{"compound": "α-PbO2-type SnO2", "method": "SevenNet-0+D3(BJ) (machine-learned potential)", "ΔHf [eV/atom]": -1.79, "observed": "SnO2 (tetragonal, P42/mnm): formation enthalpy = -580.7 kJ/mol, or -2.006 eV/atom (298 K)"}
{"compound": "corundum-type In2O3(0001)", "space_group": "R-3c", "system": "4.8 Å thick film", "method": "HSE06@PBE", "theoretical VBM–CBM gap [eV]": 2.66, "observed": "bulk In2O3 (rhombohedral (corundum-type), from the matched diffraction card and hexagonal indexing, R-3c): optical gap = 3.08 eV (powder, UV-visible absorption)"}